First-principles data

Within HSE, Sr7W4O19 [C2/m] is found to have a theoretical band gap of 4.24 eV.
SnZrSrBaO6 [F-43m, #216] was studied in HSE, where its theoretical band gap equals 6.02 eV.
VScCl6 [P-31c, #163] was studied in HSE, where its theoretical band gap equals 2.96 eV.
Within r2SCAN+U, CrYGeO5 [Pbam, #55] is found to have a theoretical band gap of 3.44 eV.
Within DD-r2SCANH, CaSc2O4 [Pnma] is found to have a theoretical band gap of 6.24 eV.
Within HSE, Lu4Ba3O9 [R3, #146] is found to have a theoretical band gap of 5.00 eV. In experiments on Lu4Ba3O9 (R3), the band gap is 5.64 eV (powder, diffuse reflectance).
cesium tribromide [Pnma, #62] was studied in HSE, where its theoretical band gap equals 3.32 eV.
calcium ferrite-type CaAl2O4 [Pnma] was studied in HSE, where its theoretical band gap equals 6.76 eV.
Zn5Cr [Cmmm, #65] was studied in r²SCAN, where its theoretical band gap equals 0.00 eV.
Within r²SCAN, ilmenite-type lithium metaarsenate is found to have a theoretical band gap of 4.60 eV.
Within DD-r2SCANH with spin-orbit coupling, cation-ordered orthorhombic zinc titanium nitride is found to have a theoretical band gap of 3.68 eV.
HfVO4 [Cmmm] was studied in HSE, where its theoretical band gap equals 2.61 eV.
LiMn2Ni9 [P4/mmm] was studied in r²SCAN, where its theoretical band gap equals 0.00 eV.
MgHg2Se3 [Imm2] was studied in r²SCAN, where its theoretical band gap equals 0.49 eV.
AlCuSeS [I212121, #24] was studied in B3LYP, where its theoretical band gap equals 2.87 eV.
CdSb4Te7 [P-3m1] was studied in HSE06+D3, where its theoretical band gap equals 0.18 eV.